Computed values

SrPtP (space group #187) / r²SCAN+SOC / volume: 21.9 Å³/atom
ordered Ga0.8Al0.2P (space group #119) / DFT-PBEsol / volume: 20.2 Å³/atom
InAl3Sb4 (space group P-43m) / PET-OMat-S (machine-learned potential) / volume: 31.7 Å³/atom
ordered Mg0.5Zn0.5S0.25Te0.75 (space group #25) / DFT (r2SCAN) / volume: 28.4 Å³/atom
Lu2In2S (space group #166) / HISS / volume: 24.7 Å³/atom
LiCu2Ge (space group #225) / DFT-PBEsol / volume: 12.3 Å³/atom; vs experiment: volume 12.78 Å³/atom (diffraction)
CdZn5S4Se2 (space group #156), pressurized to 1 GPa / PET-OMat-S (machine-learned potential) / volume: 21.9 Å³/atom
AuCuGa2Se4 (space group #82) / r²SCAN+D3(BJ) / volume: 22.8 Å³/atom